Calculated properties

Formula  Symmetry  System  Theory  Remark  Calculated band gap [eV]  experiment
Co2Ge3  C2/c  -  HSE06  -  0.00  -
ZrTiFe$_{2}$  P4/mmm, no. 123  -  HSE06  -  0.00  -
Sc$_{2}$ZrNiCu$_{2}$Al$_{2}$Ga  Amm2, no. 38  -  vdW-DF3-opt1  -  0.00  -
K$_{2}$IrO$_{4}$  C2/m, no. 12  -  BEEF-vdW  -  0.00  -
V$_{3}$CoNi$_{2}$  P4/mmm, no. 123  (1 1 0) facet, film thickness 7.1 Å  OFR2  -  0.00  -
CaMg$_{4}$Ag$_{2}$  P4$_{2}$/mnm, no. 136  (0 0 1) facet, film thickness 11.3 Å  PBEsol  -  0.00  -
HfZrAg$_{2}$  -  (110)-oriented slab, with a thickness of about 7 Å  HSE06  -  0.00  -
Cs$_{2}$Zn$_{2}$STe$_{2}$  C2/m, no. 12  -  r2SCAN+D4  -  1.84  -
IrPt$_{3}$  P4/nmm, no. 129  (1 0 0) facet, film thickness 8.2 Å  r2SCAN  -  0.00  -
Ag$_{2}$HgI$_{4}$  I-42m, no. 121  (1 0 1) facet, film thickness 5.7 Å  HSE06  -  3.01  Ag2HgI4 (I-4): band gap 2.45 eV (nanostructure, diffuse reflectance)
Hf$_{4}$TiN$_{5}$  I4/m, no. 87  (1 1 0) facet, film thickness 14.9 Å  PBEsol+DMFT  -  0.00  -
ZrMnPt$_{2}$  I4/mmm, no. 139  (1 0 0) facet, film thickness 12.0 Å  HSE06  -  0.00  -
AgGa$_{2}$Al$_{3}$  C2/m, no. 12  (0 1 0) facet, film thickness 4.3 Å  HSE06  -  0.00  -
Ti$_{2}$VMo$_{2}$  R-3m, no. 166  -  r2SCAN+SOC  -  0.00  -
MgCd$_{2}$Zn$_{2}$S$_{5}$  Cm, no. 8  (0 1 0) facet, film thickness 5.9 Å  r2SCAN  -  2.72  -
MnCr2TeO8  Cmmm  (010) surface, 9.6 Å film  PBEsol  not the ground state  0.00  -
Mn$_{2}$CoZn  P4mm, no. 99  (1 1 0) facet, film thickness 4.0 Å  r2SCAN  -  0.00  -
Ti2TaNbC4  P4mm  (110) surface, 11.0 Å film  HSE06  -  0.00  -
NiAgCu$_{2}$  I4/mmm, no. 139  (1 0 0) facet, film thickness 3.7 Å  HSE06  -  0.00  -
YNbAsO  P4/nmm, no. 129  (1 0 0) facet, film thickness 9.8 Å  PBEsol  -  0.00  -
InSbSe  Pm, no. 6  2D form, 1 monolayer  HSE06+D3  -  2.04  -
Hf$_{4}$Te$_{7}$S  P3m1, no. 156  -  TM  -  0.00  -
Bi$_{5}$SbTe$_{4}$S$_{5}$  Cm, no. 8  -  rev-vdW-DF2  -  0.28  -
HfZr2Ti2N5  I4mm  -  N12  -  0.00  -
L-Mg$_{2}$NF  -  (1 1 0) facet, film thickness 7.4 Å  HSE06  -  1.73  -
RuIn$_{3}$  P4$_{2}$/mnm, no. 136  (1 0 0) facet, film thickness 17.5 Å  HSE12s  -  0.00  -
Sc$_{4}$SiPS$_{2}$  I-4m2, no. 119  (1 0 0) facet, film thickness 5.2 Å  HISS  -  0.00  -
YMo$_{3}$WCu$_{3}$O$_{12}$  R-3, no. 148  -  HSE06  doubtful  0.81  -
TiRhCoZn  F-43m, no. 216  -  HISS  -  0.00  -
Al$_{5}$As$_{3}$Sb$_{2}$  Imm2, no. 44  -  HSE06  -  1.34  -
Mn$_{2}$ZrWO$_{8}$  Cmmm, no. 65  (0 1 0) facet, film thickness 10.5 Å  HSE06  not the ground state  2.25  -
GdCrO3  Pnma  -  HISS  not the ground state  5.33  band gap 3.21 eV (powder, UV-Vis diffuse reflectance)